Computed values

compound, symmetry, functional, remark, result, experiment
MgGa2SnN4, No. 121, r2SCAN, -, calculated least direct gap 1.65 eV, -
TlBiS2, No. 166, HSE06, -, calculated least direct gap 0.93 eV, band gap = 0.4 eV
K2Pb2Ti2O7, No. 147, HSE06, -, calculated least direct gap 4.46 eV, -
ν-DyBO3, No. 2, HSE06, 4f levels left out, calculated least direct gap 7.28 eV, -
Li2EuGeS4, No. 121, HSE06, -, calculated least direct gap 2.19 eV, -
YGaTeO6, No. 163, HSE06, -, calculated least direct gap 5.38 eV, -
Cd3Br2, No. 70, HSE06, -, calculated least direct gap 1.43 eV, -
B2O3-I, -, r2SCAN+U, -, calculated least direct gap 7.59 eV, -
PrLuO3 perovskite, -, r2SCANh, 4f levels left out, calculated least direct gap 6.00 eV, -
orthorhombic ZnGeN2, Pna21, HSE06, -, calculated least direct gap 3.28 eV; density 6.06 g/cm³; energy above competing phases -201 meV/atom, band gap = 3.3 eV (approximate value)
kesterite Ag2ZnGeS4, I-4, HSEsol, -, calculated least direct gap 2.12 eV; calculated band gap with spin-orbit coupling 2.11 eV; density 4.78 g/cm³; energy above competing phases -21 meV/atom, "Ag2ZnGeS4 (phase not stated): band gap = 2.5 eV (powder); Ag2ZnGeS4 (tetragonal): density = 4.6799 g/cm³ (calculated from X-ray cell); Ag2ZnGeS4 (tetragonal, I-42m): band gap = 2.5 eV"
ZnIrF6, R-3, HSE06, -, calculated least direct gap 2.11 eV, -
MgInBr3, Pnma, HSE06, -, calculated least direct gap 2.89 eV, -
MnCrF5, No. 15, HSE06, -, calculated least direct gap 4.40 eV; density 3.67 g/cm³; energy above competing phases 11 meV/atom, MnCrF5 (orthorhombic): density = 3.73 g/cm³ (X-ray density)
MgMn2(PO4)2, No. 2, r2SCAN+U, -, calculated least direct gap 3.90 eV, -
TmCuO2, R-3m, r2SCAN, 4f levels left out, calculated least direct gap 2.98 eV, -
Ag10Si4O13, P-1, HSE06, -, calculated least direct gap 1.68 eV, -
BaY2(SeO3)4, No. 2, r2SCANh, -, calculated least direct gap 5.65 eV; density 4.12 g/cm³; energy above competing phases 29 meV/atom, -
Ag2MgSiTe4, No. 121, r2SCAN, -, calculated least direct gap 0.99 eV, -
CaBPO5, No. 152, HSE06, -, calculated least direct gap 7.38 eV, -
Mg4Te3S, No. 25, HSE06, -, calculated least direct gap 2.72 eV; density 3.47 g/cm³; energy above competing phases 37 meV/atom, -
dolomite-type BaSn(BO3)2, -, HSE06, -, calculated least direct gap 6.00 eV, -
Sr6BiAl(BO3)6, No. 148, HSE06, -, calculated least direct gap 5.60 eV; density 4.65 g/cm³; energy above competing phases 2 meV/atom, -
Rb2Ge2S5, No. 15, r2SCANh, -, calculated least direct gap 3.61 eV; calculated band gap with spin-orbit coupling 3.61 eV; density 2.95 g/cm³; energy above competing phases -41 meV/atom, "Rb2Ge2S5 (monoclinic): density = 3.11 g/cm³ (calculated from lattice parameters, X-ray)"
Sr2ZnS3, Pnma, HSE06, -, calculated least direct gap 3.34 eV, -
Sb2SiO5, No. 36, HSE06, -, calculated least direct gap 4.43 eV; calculated band gap with spin-orbit coupling 4.34 eV; density 5.25 g/cm³; energy above competing phases 79 meV/atom, -
Cu2MgSiSe4, No. 121, HSE06, -, calculated least direct gap 2.02 eV; density 4.62 g/cm³; energy above competing phases -14 meV/atom, "Cu2MgSiSe4 (orthorhombic, Pmn21): density = 4.676 g/cm³ (single crystal, calculated from X-ray cell)"
Ag2TeSe2, No. 36, HSE06, -, calculated least direct gap 0.46 eV, -
CaGeF6, No. 225, HSE06, -, calculated least direct gap 8.79 eV; calculated band gap with spin-orbit coupling 8.78 eV, -
Hg3CrO6, No. 2, HSE06, -, calculated least direct gap 2.48 eV, -
CdZn3S4, No. 121, HSE06, -, calculated least direct gap 2.89 eV; calculated band gap with spin-orbit coupling 2.86 eV; density 4.27 g/cm³; energy above competing phases 10 meV/atom, "Cd0.25Zn0.75S (alloy, P63mc): band gap = 3.2 eV (film, optical absorption)"
Cu2MgIn2S5, No. 8, HSE06, -, calculated least direct gap 1.30 eV; density 4.12 g/cm³; energy above competing phases 19 meV/atom, -